* Co₃GaSn₂ (P6/mmm, hexagonal): r2SCAN, by a search for non-collinear orders net moment μ_net with unconstrained spin directions 0.00 μB per formula unit
* chalcopyrite MgSiAs2 (I-42d): GW (G0W0 from r2SCAN) calculated electronic band gap 2.17 eV [measured: optical gap 1.83 eV (at an unstated temperature)]
* CsScS2 (P63/mmc): r2SCAN+rVV10 ΔHf -2.01 eV per atom
* Rb₂HgBr₄ (P2₁, monoclinic): r2SCAN+rVV10 ΔHf -1.38 eV per atom
* ThRhGe (Pnma, orthorhombic): r²SCAN ΔHf -0.95 eV per atom
* VMo₄AlC₄ (P3m1, trigonal): r²SCAN ΔHf -0.15 eV per atom
* G-type lanthanum pyrosilicate: r²SCAN ρ 4.69 g/cm^3, energy above the convex hull of competing phases 5 meV per atom, atomisation energy per atom 6.86 eV per atom [measured: density 4.85 g/cm³ (monoclinic)]
* AlVN₂ (P6₃/mmc, hexagonal): HSE06 calculated Eg^dir 1.83 eV
* antifluorite K2O (Fm-3m): HSE06 calculated Eg^dir 3.78 eV
* tin hexathiohypodiphosphate (C2/m, monoclinic): r2SCAN+rVV10 volume 25.0 Å³ per atom [measured: Sn2P2S6 (P21/c): volume 22.66 Å³/atom (diffraction)]
* divanadium pentoxide (Pnma, orthorhombic): r2SCAN+rVV10 ΔHf -2.48 eV per atom [measured: V2O5 (Pmmn): formation enthalpy -370.6 kcal/mol (298.15 K)]
* NaMn2AsS (P4mm): r²SCAN energy of the lowest non-altermagnetic order relative to the lowest altermagnetic order -0.1 meV per magnetic atom, average altermagnetic spin splitting 0.319 eV, largest altermagnetic band splitting 0.77 eV
* Ce₂Rh₃Si₅ (Ibam, orthorhombic): GGA-PBE calculated electronic band gap 0.00 eV [measured: band gap 0 eV (a metal, no gap)]
* AlCrO₃ (R-3, rhombohedral), double counting: following, kelvin: 600: PBEsol+DMFT at 600 K relative DMFT spectral weight of the magnetic ions at the poorer gap edge (taken as 0 for no gap or a gap set by a wide band) 74 %, DMFT lasting moment m averaged over the Cr sites 2.9 Bohr magnetons
* θ-CuGa2 (P4/mmm): r²SCAN volume 15.2 Å³ per atom [measured: volume 15.59 Å³/atom (diffraction)]
* Bi2TeI (R-3m): r2SCAN+D4 magnetization M 0.00 μB/atom